First-principles data

PBE predicts that InAlSTe [C2] has an atomic volume of 30 Å3/atom.
PET-OMAD-S (machine-learned potential) predicts that InBi [P4/nmm] has an atomic volume of 29 Å3/atom. Experimentally, it has a volume of 29.88 Å³/atom (diffraction).
PBEsol predicts that orthorhombic In<sub>3</sub>P<sub>2</sub>Sb [Imm2] has an atomic volume of 28 Å3/atom.
PBE gives ε-FeSi an atomic volume of 11 Å3/atom.
PET-OMAD-S (machine-learned potential) predicts that monoclinic Mg<sub>2</sub>Cd<sub>2</sub>HgTeSe<sub>4</sub> [C2] has an atomic volume of 29 Å3/atom.
PBE predicts that rock salt PbSe has an atomic volume of 30 Å3/atom. When it is measured, the volume is 28.45 Å³/atom (120 K, diffraction).
PBEsol gives cubic perovskite YAlO<sub>3</sub> [Pm-3m] an atomic volume of 10 Å3/atom. Experimentally, YAlO3 (P63/mmc) has a volume of 12.34 Å³/atom (diffraction).
LDA gives pyrite-type PdSe<sub>2</sub> an atomic volume of 19 Å3/atom. Experimentally, PdSe2 (Pbca) has a volume of 21.20 Å³/atom (diffraction).